Simulation summary

| Compound | Space group | Case | Functional | Computed band gap [eV] | measured |
|---|---|---|---|---|---|
| 3R-MoSe2 | - | - | GW (G₀W₀@HSE06) | 1.37 | MoSe2 (3-layer polytype, R3m): optical gap 1.51 eV (nanostructure, 2 layers, photoluminescence) |
| tetragonal Si5C4Ge | I-4 | - | HSE | 1.59 | - |
| tetragonal CaCo2SiSn | I4mm | - | HSE | 0.00 | - |
| trigonal HfPt2S2Se4 | P3m1 | - | HSE06+D3(BJ) | 0.78 | - |
| rhombohedral YInSe2 | R3m | - | HISS | 1.35 | - |
| cubic NaCaP | F-43m | - | HSE | 2.60 | - |
| TaPt5 | C2/m | +3% biaxial strain in the (001) plane | vdW-DF3-opt2 | 0.00 | - |
| tetragonal Ta2Hf2GeSi | P4mm | - | WC | 0.00 | - |